First-principles data

When CeRu2Al10 (Cmcm) is measured, the volume is 16.59 Å³/atom (293 K, diffraction). We ran r2SCAN on the Ce-Ru-Al compound CeRu2Al10 (space group Cmcm) and found that its cell volume per atom is 16.3 Å^3/atom. When monoclinic Hf<sub>2</sub>ZrZn (space group P2/m, no. 10) is calculated with r2SCAN, the formation energy per atom is -0.13 eV per atom. We ran r2SCAN on rhombohedral Ca<sub>4</sub>Pd<sub>2</sub>AgAu (space group R-3m, no. 166) and found that its modulus of rigidity (G) is 22.0 GPa, its elastic modulus (E) is 58.0 GPa, its transverse contraction ratio is 0.32, its ρ is 6.15 g/cm^3, its modulus of hydrostatic compression is 52.6 GPa and its universal anisotropic index is 0.03. When orthorhombic In<sub>2</sub>VCl<sub>5</sub> (space group Imm2, no. 44) is calculated with r2SCAN+U+rVV10, the m<sub>h</sub>* (∥ c) is 0.73 m_0, the hole effective mass along the a axis is 1.3 m_0 and the hole effective mass along the b axis is 1.9 m_0. When trigonal Zr<sub>2</sub>N (space group P-3m1, no. 164) is calculated with r2SCAN, the compression modulus is 159 GPa. We ran r2SCAN+rVV10 on Rb2Sc2Sb2S (space group I4/mmm) and found that its avg. Bader vol. (Rb) is 31.7 Å^3, its avg. Bader vol. (Sc) is 12.1 Å^3, its avg. Bader vol. (Sb) is 53.7 Å^3 and its avg. Bader vol. (S) is 26.2 Å^3. When monoclinic GaNb<sub>2</sub>Te<sub>4</sub> (space group P2<sub>1</sub>/c, no. 14) is calculated with r2SCAN+rVV10, the Ga 4s orbital occupancy per atom is 1.2, the gallium 4s band centre (filled states only, Fermi level at zero) is -6.46 eV, the Ga 4p orbital occupancy per atom is 2.2, the Nb 4d orbital occupancy per atom is 4.3, the niobium 4d band centre (filled states only, Fermi level at zero) is -2.12 eV and the Te 5s orbital occupancy per atom is 1.8. We ran r2SCAN on orthorhombic Sc<sub>5</sub>ZrIr<sub>6</sub> (space group Immm, no. 71) and found that its cell volume per atom is 16.9 Å^3/atom. We ran r2SCAN on monoclinic NiCu<sub>3</sub>Ga<sub>2</sub> (space group C2/m, no. 12) and found that its plasma frequency is 6.29 eV, its Fermi velocity v<sub>F</sub> (rms) is 7.62 ×10⁵ m/s, its bulk resistivity × electron mean free path is 9.74 ×10⁻¹⁶ Ω m², its smallest principal plasma frequency is 5.43 eV, its max. plasma freq. is 6.99 eV and its product of resistivity and electron mean free path along the most favourable axis is 8.17 ×10⁻¹⁶ Ω m². We ran r2SCAN on hexagonal SrCu<sub>6</sub>Si<sub>4</sub> (space group P-6m2, no. 187) and found that its bare conduction-electron plasma energy E<sub>p</sub> is 4.90 eV, its lowest bare plasma energy over all polarisations is 4.43 eV, its lowest plasmon energy is 16.16 eV, its −ε′/ε″ (633 nm) is 0.61, its solar-weighted absorptance of an optically thick sample is 33 % and its visible transmittance T<sub>vis</sub> at a film thickness of 10 nm is 28 %. We ran r2SCAN on tetragonal Sc<sub>4</sub>Mg<sub>3</sub>Au (space group P4/mmm, no. 123) and found that its hyperbolic window width is 0.00 eV and its interband ε<sub>2</sub> averaged over 800–2500 nm is 24. When hexagonal TbHS (space group P-6m2, no. 187) is calculated with r2SCAN, the electric field gradient (EFG) V<sub>zz</sub> at hydrogen nuclei is -0.55 ×10²¹ V/m², the asymmetry parameter of the electric field gradient at H is 0.00, the unsigned quadrupole coupling constant (QCC) of H is 0.038 MHz, the maximum hydrogen nuclear quadrupole resonance (NQR) frequency is 0.029 MHz, the electric field gradient (EFG) V<sub>zz</sub> at sulfur nuclei is 1.56 ×10²¹ V/m² and the asymmetry parameter of the electric field gradient at S is 0.00. We ran r2SCAN+U on AgNiF3 (space group R-3) and found that its electric field gradient (EFG) V<sub>zz</sub> at fluorine nuclei is -6.51 ×10²¹ V/m² and its asymmetry parameter of the electric field gradient at F is 0.25. When trigonal ZnNiCoF<sub>6</sub> (space group P-31c, no. 163) is calculated with r2SCAN+U, the modulus of rigidity (G) is 43.5 GPa, the elastic modulus (E) is 116 GPa, the transverse contraction ratio is 0.33, the ρ is 4.90 g/cm^3, the modulus of hydrostatic compression is 111 GPa and the universal anisotropic index is 0.54. We ran r2SCAN+rVV10 on monoclinic SnIrS<sub>3</sub> (space group P2<sub>1</sub>/m, no. 11) and found that its Sn 5s orbital occupancy per atom is 1.6, its tin 5s band centre (filled states only, Fermi level at zero) is -6.54 eV, its Sn 5p orbital occupancy per atom is 1.9, its Ir 5d orbital occupancy per atom is 7.6, its iridium 5d band centre (filled states only, Fermi level at zero) is -3.07 eV and its S 3p orbital occupancy per atom is 4.4. When rhombohedral LiLa<sub>2</sub>FeO<sub>6</sub> (space group R-3, no. 148) is calculated with r2SCAN+U, the avg. Bader vol. (Li) is 2.7 Å^3, the avg. Bader vol. (La) is 17.1 Å^3, the avg. Bader vol. (Fe) is 6.0 Å^3 and the avg. Bader vol. (O) is 11.7 Å^3.